Calculated properties

Lu₃ZrSe₄ (Pm-3m, cubic) by PET-OMAD-S (machine-learned potential) -> cell volume per atom 21.2 A^3/atom
Lu₄Mn₃O₁₂ (I4/mmm, tetragonal) by PBE+U -> cell volume per atom 11.5 A^3/atom
ordered Mg₀.₄Hg₀.₆Se (Imm2, orthorhombic) by RPBE -> cell volume per atom 29.9 A^3/atom
Mo₃Ru₃Al₅ (Cm, monoclinic), under biaxial strain of -1.2% in the (001) plane by PBEsol -> cell volume per atom 14.3 A^3/atom
ordered Ge₀.₂₅Si₀.₇₅O₂ (Fmm2, orthorhombic), at 6 GPa by r2SCAN -> cell volume per atom 17.5 A^3/atom
ordered AgTa₀.₅Nb₀.₅O₃ (R3, rhombohedral), under biaxial strain of -2% in the (11-20) plane by PBE -> cell volume per atom 12.3 A^3/atom
Bi₂RuAlO₆ (Fm-3m, cubic) by PET-OMat-S (machine-learned potential) -> cell volume per atom 11.7 A^3/atom
Mg3CdTe4 (P-43m) by PET-MAD-S 1.6 (machine-learned potential) -> cell volume per atom 34.1 A^3/atom
CsH2PO4 (P21/m), +0.75% biaxial strain in the (001) plane by PET-MAD-S 1.6 (machine-learned potential) -> cell volume per atom 14.7 A^3/atom; vs experiment: unstrained CsH2PO4 (P21/m): volume = 14.67 Å³/atom (diffraction)
ordered LiGa₀.₅Al₀.₅O₂ (C222₁, orthorhombic), under biaxial strain of -2% in the (001) plane by PBE -> cell volume per atom 10.9 A^3/atom
Ag2Cu3InSn2 (Pm), +2% uniaxial strain along [010] by PBE -> cell volume per atom 18.9 A^3/atom
rock-salt thallium(I) bromide (Fm-3m, cubic) by PBEsol -> cell volume per atom 35.3 A^3/atom; vs experiment: TlBr (Pm-3m): volume = 31.52 Å³/atom (diffraction)